DFT results

- cassiterite (stannic oxide), +0.5% [001] uniaxial strain: rigid-ion Morse (force field) lowest Γ-point phonon frequency excluding acoustic modes (imaginary reported as negative) 171.7 cm^-1
- germanium: GFN1-xTB (tight binding) V/N 24.4 Å^3/atom; vs experiment: volume = 22.63 Å³/atom (diffraction)
- Ag1 Au1 [P3m1]: DFT (r2SCAN) electron-phonon resistivity at 300 K 3.0 μΩ-cm
- hexagonal close-packed zinc metal: DFT-PBEsol (remark: doubtful) V/N 14.2 Å^3/atom; vs experiment: volume = 15.21 Å³/atom (diffraction)
- B1 Ge1 Li1 O4 [I-4]: DFT-PBEsol CBM effective mass 0.58 m_e
- hcp elemental silver: WC D(E) averaged from about 0.2 eV below to about 0.2 eV above EF 0.272 states/eV per atom, Fermi velocity averaged over the Fermi surface 13.25 10⁵ m/s, directionally averaged bare plasma frequency 9.177 eV, unscreened plasma energy in the basal plane 9.191 eV, ωp ∥ c 9.149 eV, orientation-averaged ρλ product 8.300 10⁻¹⁶ Ω m²; vs experiment: Ag (Fm-3m): plasma energy = 9.2 eV (Drude plasma energy), plasma energy = 9.01 eV, plasma energy = 9.2 eV (Drude fit with constant interband permittivity)
- gallium(III) phosphide, -3% equibiaxial strain in (111): DFT-PBEsol static dielectric constant 12.2; vs experiment: unstrained GaP (zincblende, F-43m): static permittivity = 11.1 (298 K)
- zinc(II) oxide [F-43m]: revPBE+D3(BJ) harmonic average of the effective mass of holes over crystal directions 0.411 m_e; vs experiment: ZnO (P63mc): hole mass = 0.59 m_e (overall value)